Calculated properties

[r²SCAN] GaAl4N2P3 in R3m: volume = 16 Å³/atom
[GGA-PBEsol] LiBaSbICl5 in P1: volume = 30 Å³/atom
[MACE-MPA-0+D3(BJ) (machine-learned potential)] CaBiSe2Br in C2/m, -1.5% (001) biaxial strain: volume = 29 Å³/atom
[PET-MAD-S 1.6 (machine-learned potential)] NbTa5Mo6 in Immm, at 3 GPa: volume = 17 Å³/atom
[r²SCAN] Fe7Cr6 in R-3m, +1% biaxial strain in the (0001) plane: volume = 13 Å³/atom
[optB86b-vdW] alpha-oxygen (O), initially C2/m: volume = 17 Å³/atom
[LDA] chalcopyrite BeGeN2: volume = 9 Å³/atom
[rVV10] GeH3BCl5NSi in P21/m, at 2 GPa: volume = 17 Å³/atom
[GGA-PBEsol] Nb2V3Ru3 in Cmmm: volume = 14 Å³/atom
[SevenNet-0 (machine-learned potential)] Ga4NbSe8 in C2/m: volume = 25 Å³/atom
[GGA-PBEsol] bismuth vanadium tetraoxide in Cmcm: volume = 16 Å³/atom; vs experimental value: BiVO4 (Pbcn): volume 13.44 Å³/atom (diffraction)
[MACE-MPA-0 (machine-learned potential)] MnFe14Al in Cmmm, +0.5% strain applied along the [001] axis: volume = 12 Å³/atom
[GFN1-xTB (tight binding)] WSSe in R3m (remark: doubtful: it relaxed to a cell whose proportions differ from the given one's by over 8%): volume = 18 Å³/atom
[PET-OMAD-S (machine-learned potential)] TaMo6 in Fmmm: volume = 16 Å³/atom
[GGA-PBEsol] Ca4Ti3O10 in I4/mmm: volume = 12 Å³/atom
[PET-OMat-S (machine-learned potential)] SrAuP in I-4m2: volume = 24 Å³/atom